Formula	Symmetry	Case	Functional	Remark	Result	lab value
Sc2Ni3Be14	R-3m, no. 166	-	DFT-PBE	-	magnetic moment 0.00 μB per atom	-
KOsO3	Fd-3m, no. 227	-	DFT-r2SCAN	-	density 6.63 g/cm³; cohesive energy 4.92 eV/atom	-
SmRuAsO	P4/nmm, no. 129	-	DFT-r2SCAN	-	volume 17.0 Å³ per atom	-
Gd6S11	Pm, no. 6	-	DFT-PBE	-	magnetic moment 0.00 μB per atom	-
LiLa2DyS5	Cmc21, no. 36	-	DFT-PBE	4f moments left out	magnetic moment 0.00 μB per atom	-
LuMn2Si2	I4/mmm	-	DFT-r2SCAN	-	magnetic moment 0.00 μB per atom	-
Tl2Pt(CN)4	P-1, no. 2	-	DFT-r2SCAN	-	formation energy 0.15 eV per atom	-
V4SeS3	P-6m2	-	DFT-r2SCAN	-	magnetic moment 0.00 μB per atom	-
CaCl2-type PtO2	-	-	DFT-HSE06	-	calculated band gap 2.09 eV	PtO2 (P-3m1): band gap = 1.8 eV (nanostructure, quoted from Jin et al.)
DyIn3S6	I41/amd, no. 141	spin polarisation off	DFT-r2SCAN	-	volume 24.7 Å³ per atom	-
K2Cr3SbO8	P21/c	-	r²SCAN+U	-	largest atomic moment 2.45 μB; magnetisation 0.00 T; lead of parallel spins over the best other order -5 meV per magnetic atom	-
KLiMoO4	P63	-	DFT-r2SCAN	-	Bader charge of O -1.12 e	-
LaCrO3	R-3c	-	r²SCAN+U	-	largest atomic moment 2.36 μB; magnetisation 0.00 T; lead of parallel spins over the best other order -68 meV per magnetic atom	LaCrO3 (perovskite, Pnma): ordered moment = 2.8 μB (for Cr)
CoTaF6	Fm-3m, no. 225	-	r²SCAN+U	-	largest atomic moment 1.95 μB; magnetisation 0.00 T; lead of parallel spins over the best other order -1 meV per magnetic atom	-
SrIn2Te2Cl2	P3m1	-	DFT-HSE06	-	calculated band gap 1.91 eV	-
NaFe2O4	P21/m, no. 11	-	DFT-r2SCAN	-	density 3.98 g/cm³; energy above competing phases 71 meV/atom; cohesive energy 4.69 eV/atom; states at Fermi level 0.07 per eV per atom	-
FeVWO7	R3, no. 146	-	r²SCAN+U	-	volume 17.9 Å³ per atom	-
NaMn3O4	Pm-3m, no. 221	-	PBE+U	-	magnetic moment 0.58 μB per atom	-
CoFeO2(OH)2	Pmc21, no. 26	-	r²SCAN+U+rVV10	-	density 4.39 g/cm³; energy above competing phases 53 meV/atom	-
Na2LiGaP2	P-4m2, no. 115	-	HSEsol	-	volume 18.1 Å³ per atom	-
Na2WCl6	P21/c, no. 14	-	r²SCAN+U	-	density 3.31 g/cm³; energy above competing phases -38 meV/atom	-
Li7Co2F11	P-1, no. 2	-	r²SCAN+rVV10	the magnetic order is undecided	magnetic moment 0.30 μB per atom	-
Rb3KNa2P2	P-4m2	-	DFT-HSE06	-	calculated band gap 1.53 eV	-
Zr2Ir3Si	R-3m, no. 166	-	DFT-r2SCAN	-	magnetic moment 0.00 μB per atom	-